Computed values

## IrTe2 (space group Pnma)
r²SCAN, from the Fermi surface results
mean plasma frequency: 2.01 eV
measured: IrTe2 (P-3m1): plasma energy 4.84 eV (single crystal, in the basal plane, 300 K, reflectance)

## La15Al15HfSnO48 (space group R3)
r2SCAN meta-GGA results
volume: 11.1 Å³ per atom